Computed values

Crystal, Space group, experimental value, Theory, Cell volume per atom [Å^3/atom]
F4FeH4N, "I-4c2, No. 120", -, r²SCAN+rVV10, 9
LaS4Y, "P2_1, No. 4", -, r²SCAN+rVV10, 21
BiLaTe, "P4/nmm, No. 129", -, r²SCAN+rVV10, 33
MnGeO3, Pnma, MnGeO3 (Pbca): volume = 12.20 Å³/atom (diffraction), r²SCAN+U, 10
AlO4Os, "Cmmm, No. 65", -, r2SCAN, 10
Na3NpO4, "Fmmm, No. 69", "volume = 13.41 Å³/atom (298 K, diffraction)", PBE, 14
AgAs2CsSi, "Cccm, No. 66", -, r2SCAN, 30
hexagonal LaBr3, P63/m, volume = 30.98 Å³/atom (diffraction), r²SCAN+rVV10, 31
CrMn2NaO6, "C2/m, No. 12", -, r²SCAN+rVV10, 11
BiK2ScTe4, "R-3m, No. 166", -, HSE06, 35
K2CrCl4, Cmce, -, r²SCAN+U, 28
TlAgCdSe2, P21/m, -, r²SCAN+rVV10, 26